DFT results

SevenNet-l3i5 (machine-learned potential) run on orthorhombic Hf2La2O7 (Cmc21) finished: bulk modulus = 113 GPa
PET-OMat-S (machine-learned potential) run on rhombohedral PtPdF6 (R-3) finished: bulk modulus = 34 GPa
PBE run on Pd (Fm-3m) finished: bulk modulus = 168 GPa [experiment: bulk modulus 181 GPa (fcc, 298 K)]
PET-OMat-S (machine-learned potential) run on In5P3As2 (R3m) finished: bulk modulus = 53 GPa
PBE run on Na3Li3Sb2 (P3m1) finished: bulk modulus = 22 GPa
SevenNet-0+D3(BJ) (machine-learned potential) run on monoclinic ZrHfI8 (P2) finished: bulk modulus = 12 GPa
optB88-vdW run on TiS3 (P21/m) finished: bulk modulus = 46 GPa
PBEsol run on Cs4SnGeCl12 (R-3m) finished: bulk modulus = 11 GPa
MACE-MPA-0 (machine-learned potential) run on rhombohedral Cr2Ti4HfN7 (R3m) finished: bulk modulus = 230 GPa
PBEsol run on ZrHfO4 (I-4m2) finished: bulk modulus = 190 GPa
MACE-MPA-0 (machine-learned potential) run on orthorhombic Pt2Co3Fe3 (Pmmm) finished: bulk modulus = 197 GPa
PET-MAD-S 1.6 (machine-learned potential) run on 2H-GaAs finished: bulk modulus = 64 GPa [experiment: GaAs (F-43m): bulk modulus 74.8 GPa]